alpha-SnO in P4/nmm
functional: PBE+rVV10L
average volume per atom: 17.9 Å³ per atom
lab value: volume 18.13 Å³/atom (296 K, diffraction)

GeSi7 in R3m, -1.5% biaxial strain in the (0001) plane
functional: GGA-PBEsol
average volume per atom: 19.9 Å³ per atom

NiAs-type CuSn
functional: r2SCAN+SOC
average volume per atom: 18.6 Å³ per atom
lab value: volume 19.33 Å³/atom (diffraction)

copper zinc sulfide (CuZnS2) in P3m1, biaxial ε∥ = +3%, (0001) plane
functional: GGA-PBEsol
average volume per atom: 18.7 Å³ per atom

GeSi3C3Sn in P3m1, -0.75% biaxial strain in the (10-10) plane
functional: GGA-PBEsol
average volume per atom: 13.8 Å³ per atom

cubic perovskite GeTiO3
functional: GGA-PBEsol
average volume per atom: 11.3 Å³ per atom

CuPt-ordered GaAs0.5Sb0.5 in R3m
functional: DFT-LDA
average volume per atom: 25.0 Å³ per atom

Na3OI in Pm-3m, biaxial ε∥ = -2.4%, (001) plane
functional: RPBE
average volume per atom: 22.0 Å³ per atom

MgSnO3 (magnesium metastannate) in R32, under 5 GPa
functional: PET-OMat-S (machine-learned potential)
average volume per atom: 11.3 Å³ per atom

Pb2ZrGeO6 in Amm2, Amm2 order with 50% unlike pairs
functional: PBE+D3(BJ)
average volume per atom: 13.7 Å³ per atom

SmFe3Al9 in C2/m
functional: GGA-PBE
average volume per atom: 15.3 Å³ per atom

ordered Zr0.5Hf0.5S2 in P-6m2
functional: DFT-LDA
average volume per atom: 20.7 Å³ per atom

tungsten ruthenium oxide (WRu3O8) in Pmmm, biaxial ε∥ = +0.5%, (001) plane
functional: GGA-PBEsol
average volume per atom: 10.7 Å³ per atom

Ti3SiO8 in Pm
functional: GGA-PBEsol
average volume per atom: 15.4 Å³ per atom

rocksalt silicon carbide
functional: GGA-PBE
average volume per atom: 8.3 Å³ per atom
lab value: SiC (24-layer polytype, R3m): volume 10.37 Å³/atom (diffraction)

L10 NiFe in P4/mmm, +0.8% uniaxial strain along [001]
functional: GGA-PBEsol
average volume per atom: 10.8 Å³ per atom
lab value: unstrained NiFe (P4/mmm): volume 11.49 Å³/atom (diffraction)

ZnCdSSe in P3m1, biaxial ε∥ = -1.5%, (0001) plane
functional: Stillinger-Weber (force field)
average volume per atom: 23.1 Å³ per atom

ordered Ta0.2Nb0.8N in R-3m, under 12 GPa
functional: GGA-PBE
average volume per atom: 10.4 Å³ per atom

hexagonal close-packed nickel
functional: EAM (force field)
average volume per atom: 10.9 Å³ per atom
lab value: Ni (Fm-3m): volume 10.94 Å³/atom (293 K, diffraction)

barium lead hafnium oxide (BaPbHf2O6) in P4/mmm, biaxial ε∥ = -1.6%, (001) plane
functional: PET-OMAD-S (machine-learned potential)
average volume per atom: 13.8 Å³ per atom

Mg3PAs in Cmme, -1.2% [001] uniaxial strain
functional: optB88-vdW
remark: doubtful: the cell isn't fully relaxed
average volume per atom: 23.2 Å³ per atom

lanthanum scandium aluminum oxide (LaScAl2O6) in P-3m1
functional: SevenNet-0 (machine-learned potential)
average volume per atom: 12.0 Å³ per atom

AgCuAl in P3m1, -2.4% uniaxial strain along [0001]
functional: EAM (force field)
average volume per atom: 15.2 Å³ per atom

c-zirconia
functional: WC
average volume per atom: 10.8 Å³ per atom
lab value: volume 11.34 Å³/atom (diffraction)